formula, symmetry, theory, remark, result, experiment
hardystonite (Ca2ZnSi2O7), -, HSEsol, -, mean atomic volume 12 Å^3/atom, volume 12.80 Å³/atom (diffraction)
cubic nickelous oxide (NiO), "Fm-3m, cubic", LAK, in its own antiferromagnetic order, net magnetic moment μ 0.0 μ_B/atom, -
trigonal Sr5Nb4O15, "P-3c1, trigonal", revPBE+D3, -, formation energy -2.9 eV/atom, -
orthorhombic lanthanum scandium oxide, "Pnma, orthorhombic", optB88-vdW, -, cell length a 5.812 angstrom; unit-cell parameter b 8.104 angstrom; lattice parameter c 5.686 angstrom, "a = 5.791, b = 8.095, c = 5.68 Å (diffraction, on the paper's own axes)"
rock-salt lanthanum monoantimonide, -, vdW-DF-cx, -, mean atomic volume 34 Å^3/atom, volume 33.93 Å³/atom (diffraction)
Ni3Sn4, C2/m, hybrid DFT (HSE06), -, formation energy -0.3 eV/atom, "formation enthalpy -177.3 kJ/mol, or -0.2625 eV/atom"
trigonal Ba3Bi2TeO9, "P-3c1, trigonal", revTPSS, -, mean atomic volume 17 Å^3/atom, volume 16.41 Å³/atom (diffraction)
orthorhombic bismuth zinc oxyborate (Bi2ZnB2O7), "Pba2, orthorhombic", DFT (PBEsol), -, mean atomic volume 12 Å^3/atom, "volume 12.13 Å³/atom (293 K, diffraction)"
tetragonal γ-lithium aluminium oxide, -, vdW-DF2, -, cell length a 5.263 angstrom; lattice parameter c 6.314 angstrom, "a = 5.159, c = 6.27 Å (345 K, diffraction)"
rock-salt rubidium iodide, "Fm-3m, cubic", PBE0, -, ε_inf 2.59, electronic permittivity 2.61 (rock salt)
rhombohedral CsYTe3O8, "R-3, rhombohedral", vdW-DF-cx, -, mean atomic volume 17 Å^3/atom, "volume 17.48 Å³/atom (298 K, diffraction)"
calcium magnesium orthosilicate olivine, -, vdW-DF3-opt2, -, calculated VBM–CBM gap 4.7 eV, -
spherocobaltite (cobaltous carbonate), -, r²SCAN+D3, D3 may have made this false, isotropic modulus of rigidity 62.2 GPa; aggregate Young's modulus 163 GPa; polycrystalline Poisson's ratio ν 0.306; C11 273 GPa; C12 122 GPa; C13 88.8 GPa, -
orthorhombic perovskite neodymium scandium oxide, -, DFT (PBE), -, mean atomic volume 13 Å^3/atom, volume 12.91 Å³/atom (diffraction)
rock-salt YS, Fm-3m, rVV10, -, vL 5.72 km/s; transverse sound velocity vt 2.98 km/s; Debye temp. 334 K, "longitudinal speed of sound 5.794 km/s (NaCl type, polycrystal), transverse speed of sound 3.181 km/s (single crystal, isotropic average of ultrasonic single-crystal elastic constants), Debye temperature 387 K (NaCl structure, from elastic constants)"
LiTi2O4 spinel, -, DFT (PBE), -, cell length a 8.443 angstrom, "a = 8.405 Å (spinel, powder X-ray diffraction)"